We ran PBE0 on Ba2HfS4 (I4/mmm) and found that its computed lowest direct bandgap is 2.464 eV.
When GaPOS3 (P1) is calculated with GW (G0W0 from HSE06), the computed lowest direct bandgap is 5.288 eV.
We ran r²SCANh on InAl2NAs2 (P3m1) (remark: doubtful: the k-mesh, or the interpolation on it, may be too coarse) and found that its computed lowest direct bandgap is 0.215 eV.
We ran HSE06 on K2NaOI (P4/mmm) and found that its computed lowest direct bandgap is 2.510 eV.
When CsK2AsO4 (I-42m) (at 5 GPa) is calculated with PBEsol, the computed lowest direct bandgap is 4.007 eV.
We ran LDA+U on ordered Cd0.875Zn0.125Te (P3m1) and found that its computed lowest direct bandgap is 0.486 eV.
We ran evGW0@PBEsol on Sc2InYN4 (Cm) and found that its computed lowest direct bandgap is 2.443 eV.
We ran PBEsol on In4AlGaN6 (Pm) and found that its computed lowest direct bandgap is 0.175 eV.
When KGaC2O6 (R-3) (at the lattice parameters of KAlC2O6) is calculated with HSE06, the computed lowest direct bandgap is 6.817 eV.
When AlInGa2S4Se2 (P1) is calculated with HSE06, the computed lowest direct bandgap is 1.796 eV.
When CsLiHfF6 (P312) is calculated with MVS, the computed lowest direct bandgap is 8.494 eV.
We ran HSE06 on skutterudite IrSb3 (-0.8% (111) biaxial strain) and found that its computed lowest direct bandgap is 0.727 eV.
We ran HSE06 on InAlWO6 (P-31c) (+1% (0001) biaxial strain) and found that its computed lowest direct bandgap is 4.231 eV.
When CsNbCl6 (R-3) (at 4 GPa) is calculated with r2SCAN, the computed lowest direct bandgap is 2.555 eV.
We ran DD-RSH-CAM on Ca3ZnO4 (Cmmm) (-0.8% [001] uniaxial strain) and found that its computed lowest direct bandgap is 6.149 eV.
When Sc4Se3O4 (Amm2) is calculated with PBEsol (remark: doubtful: the k-mesh, or the interpolation on it, may be too coarse), the computed lowest direct bandgap is 0.452 eV.
When K2AcScSe4 (P2/m) is calculated with HSE06, the computed lowest direct bandgap is 2.659 eV.
We ran HSE06 on GaAlS2Se (Cm) (+1% biaxial strain in the (100) plane) and found that its computed lowest direct bandgap is 3.046 eV, its strain energy E_s is 1.240 meV atom⁻¹ and its half-trace of the in-plane stress tensor (compression negative) is 0.832 GPa.
When LiO (P42/mnm) (-2% (001) biaxial strain) is calculated with HSE06, the computed lowest direct bandgap is 5.922 eV. Measurements on unstrained LiO (P63/mmc) find an optical gap of 3.0 eV (powder, 295 K, UV/Vis diffuse reflectance).
When CsRbSn2O3 (R-3m) is calculated with GW (G0W0 from HSE06), the computed lowest direct bandgap is 2.463 eV.
We ran evGW@r²SCAN on Sr3Ti2SnO9 (P-3m1) and found that its computed lowest direct bandgap is 5.525 eV.
When TeO2 (Fdd2) is calculated with HSEsol, the computed lowest direct bandgap is 5.179 eV. Experiment gives TeO2 (alpha-TeO2 (paratellurite), P41212) a smallest direct gap of 3.79 eV (powder, diffuse reflectance spectroscopy).
We ran r2SCAN on SrTa2S5O (Cm) (+2% uniaxial strain along [001], other dimensions held) and found that its computed lowest direct bandgap is 1.609 eV.
When CuCNSe (R3m) is calculated with r2SCAN, the computed lowest direct bandgap is 2.448 eV.